First-principles data

| Compound | Space group | Case | Method | Remark | Result | experiment |
|---|---|---|---|---|---|---|
| CdSnSeTe | R-3m | - | DFT-PBEsol | - | single-crystal elastic constant C33 80.01 GPa; single-crystal elastic constant C44 32.23 GPa; Hill-averaged Poisson ratio 0.306; longitudinal wave speed c$_{L}$ in a polycrystal 3.646 km s⁻¹; shear sound speed (polycrystalline) 1.929 km s⁻¹; θ$_{D}$ from the mean sound velocity 215.3 K | - |
| ordered IrNiGe$_{0.5}$Si$_{0.5}$ | P4mm | - | PET-OMat-S (machine-learned potential) | - | single-crystal elastic constant C44 70.02 GPa; Hill-averaged Poisson ratio 0.356; longitudinal wave speed c$_{L}$ in a polycrystal 4.896 km s⁻¹; shear sound speed (polycrystalline) 2.312 km s⁻¹; θ$_{D}$ from the mean sound velocity 328.9 K | - |
| Ti5Al2 | C2/m | - | DFT (r2SCAN) | - | lowest zone-centre optic mode frequency (negative when imaginary) 163.2 cm^-1 | - |
| Nb4Mo | I4/m | +1% biaxial strain in the (001) plane | AM05 | - | D(E) averaged from about 0.2 eV below to about 0.2 eV above E$_{F}$ 1.093 states/eV per atom; energy difference ΔE with respect to the unstrained lattice 2.599 meV/atom; mean in-plane normal stress in the tension-positive convention 2.747 GPa | - |
| HfPd | P4/nmm | - | r2SCAN+rVV10 | doubtful | mean Fermi velocity ⟨v$_{F}$⟩ 2.758 10⁵ m/s | - |
| AlGaPBi | Cc | - | DFT-PBEsol | without LO-TO splitting | highest optical phonon frequency at Γ 420 cm^-1 | - |
| ZrAuAl | F-43m | - | DFT-PBEsol | without LO-TO splitting | highest optical phonon frequency at Γ 258 cm^-1 | - |
| Be2SnGeP4 | I-4 | -0.5% biaxial strain in the (001) plane | PET-OMat-S+D3(BJ) (machine-learned potential) | - | mean atomic volume 18 Å^3/atom | - |
| Rh$_{2}$CoAl$_{4}$ | R-3m | - | DFT-PBEsol | - | mean atomic volume 14 Å^3/atom | - |
| TiPdAg$_{2}$ | Pmmn | - | DFT-PBEsol | - | mean atomic volume 16 Å^3/atom | - |
| MnHfBr$_{6}$ | R-3 | - | DFT (LDA) | - | highest spin moment of any atom 4.324 μB | - |
| BeCdSe$_{2}$ | P-4m2 | constrained to the BeZnSe$_{2}$ lattice | hybrid DFT (HSE06) | - | theoretical energy gap 3.1 eV | - |
| In7N2P4As | R3m | - | PET-MAD-S 1.6 (machine-learned potential) | - | lowest zone-centre optic mode frequency (negative when imaginary) 28.96 cm^-1 | - |
| InCu$_{3}$O$_{2}$ | R-3m | - | hybrid DFT (HSE06) | - | D(E) averaged from about 0.2 eV below to about 0.2 eV above E$_{F}$ 0.033 states/eV per atom | - |
| Sn2MnTe4 | C2/m | - | hybrid DFT (HSE06) | doubtful: it relaxed to a cell whose proportions differ from the given one's by over 8% | mean atomic volume 31 Å^3/atom | - |
| BaAu2SnO2Se2 | C2 | - | BEEF-vdW | - | formation energy from the elements -1.0 eV/atom | - |
| La2ZnCd | Pmm2 | - | PET-MAD-S 1.6 (machine-learned potential) | - | B$_{0}$ 35 GPa | - |
| strontium dioxide | P4$_{2}$/mnm | - | MACE-MPA-0 (machine-learned potential) | - | mean atomic volume 16 Å^3/atom | SrO2 (I4/mmm): volume = 13.76 Å³/atom (diffraction) |
| Ba2SrLa3Ca6 | I4mm | - | optB88-vdW | doubtful: it relaxed to a cell whose proportions differ from the given one's by over 8% | D(E) averaged from about 0.4 eV below to about 0.4 eV above E$_{F}$ 1.417 states/eV per atom; alloy formation enthalpy from the P4/mmm parent compounds BaSr$_{2}$Ca$_{3}$ and BaLa$_{2}$Ca$_{3}$ 8.276 meV/atom | - |
| Ti$_{2}$ZrVGe$_{2}$ | P-4m2 | -0.5% isotropic strain within the (001) plane | HSEsol | - | mean atomic volume 16 Å^3/atom | - |
| Ag5BiF8 | C2/m | - | AK13 | - | theoretical energy gap 2.9 eV | - |
| Ti$_{2}$VMo$_{2}$ | R-3m | - | DFT-PBEsol | - | single-crystal elastic constant C33 276.4 GPa; single-crystal elastic constant C44 62.58 GPa; orientationally averaged unscreened plasma frequency 4.759 eV; bare in-plane plasma frequency ω$_{p}$,ab 4.685 eV; bare c-axis plasma frequency ω$_{p}$,c 4.904 eV; directionally averaged resistivity–mean free path product 7.089 10⁻¹⁶ Ω m² | - |
| InAl$_{2}$P$_{2}$As | I-4m2 | - | GFN1-xTB (tight binding) | - | Voigt–Reuss–Hill shear modulus 27.43 GPa; polycrystalline Young's modulus (Hill) 72.60 GPa; single-crystal elastic constant C11 111.7 GPa; single-crystal elastic constant C12 42.25 GPa; single-crystal elastic constant C13 57.63 GPa; single-crystal elastic constant C33 80.75 GPa | - |
| KCo$_{2}$As$_{2}$ | I4/mmm | - | r2SCAN+rVV10 | - | mean atomic volume 19 Å^3/atom | - |
| TiFe2Si | Fm-3m | - | DFT (r2SCAN) | - | lowest zone-centre optic mode frequency (negative when imaginary) 313.6 cm^-1 | - |
| Li3NbO4 | I4/mmm | -0.75% biaxial strain in the (110) plane | DFT (r2SCAN) | - | theoretical direct gap E$_{g}$,dir 1.662 eV | - |
| PdZn$_{7}$ | Fm-3m | - | PET-OMAD-S (machine-learned potential) | - | longitudinal wave speed c$_{L}$ in a polycrystal 3.943 km s⁻¹; shear sound speed (polycrystalline) 1.578 km s⁻¹; θ$_{D}$ from the mean sound velocity 222.3 K | - |
| BiHAt$_{2}$ | P6$_{3}$/mmc | - | rVV10 | - | crystallographic density D$_{x}$ 8.528 g cm⁻³; mean nearest-neighbour (NN) spacing 2.897 angstrom; a-axis length 4.195 angstrom; unit-cell edge length c 16.09 angstrom; average distance from the Bi site to its 3 nearest neighbors 2.422 angstrom | - |
| RaSe$_{2}$ | C2/c | constrained to the RaS$_{2}$ lattice | DFT (r2SCAN) | - | maximum zone-centre vibrational frequency of the computational cell 248.5 cm^-1 | - |
| AgRhS$_{2}$ | P3m1 | - | RPA@r2SCAN | - | formation energy from the elements -0.4 eV/atom | - |
| La2CuGa | Pmm2 | - | DFT (r2SCAN) | - | electron-phonon coupling constant λ 0.954; electron mean free path at 300 K 1.595 nm | - |
| FeAlGe | P4/nmm | - | DFT (r2SCAN) | - | mean atomic volume 14 Å^3/atom | - |